Calculated properties

crystal	space group	system	functional	volume [A^3/atom]	measured
AgCl	P6_3mc	-	GFN1-xTB (tight binding)	27.7	AgCl (Fm-3m): volume 21.33 Å³/atom (diffraction)
ZrSn2S6	C2/m	-2.25% biaxial strain in the (001) plane	SevenNet-0+D3(BJ) (machine-learned potential)	21.6	-
LiOH	R3m	-1.5% strain applied along the [0001] axis	DFT (r2SCAN)	7.5	unstrained LiOH (P4/nmm): volume 9.08 Å³/atom (diffraction)
half-Heusler YPtBi	-	+1% strain applied along the [111] axis	PET-MAD-S 1.6+D3(BJ) (machine-learned potential)	24.7	-
Cu3GeO4	Cm	-	rev-vdW-DF2	11.2	-
alpha-NaAlH4	-	-	PBEsol+D3(BJ)	10.3	volume 11.92 Å³/atom (diffraction)
GeSi3O8	P312	P312 configuration, 50% heteroatomic pairs	DFT (r2SCAN)	16.1	-
zinc-blende HgTe	-	at 2 GPa	Stillinger-Weber (force field)	32.2	HgTe (F-43m) at ambient pressure: volume 34.01 Å³/atom (diffraction)
wurtzite CdSe	-	+1% strain applied along the [0001] axis	Stillinger-Weber (force field)	27.8	unstrained CdSe (P63mc): volume 28.05 Å³/atom (diffraction)
PtRh2Ni3Al6	Pmm2	+3% biaxial strain in the (100) plane	PET-MAD-S 1.6 (machine-learned potential)	13.2	-
Ti6InPb	P-6m2	biaxial ε_∥ = -2%, (11-20) plane	DFT (LDA)	16.8	-
Na4AsBr	I4/mmm	biaxial ε_∥ = -2%, (001) plane	PET-OMAD-S (machine-learned potential)	27.2	-
TaWTiN3	Cm	-	DFT-PBE	10.3	-
YAg2	P6/mmm	-	DFT-PBEsol	21.0	-
Hf3ZrNb2N6	P3m1	biaxial ε_∥ = -1.2%, (0001) plane	DFT (r2SCAN)	11.2	-
B3 HfN	-	biaxial ε_∥ = +2.4%, (001) plane	DFT-PBEsol	14.7	unstrained HfN (Fm-3m): volume 11.53 Å³/atom (diffraction)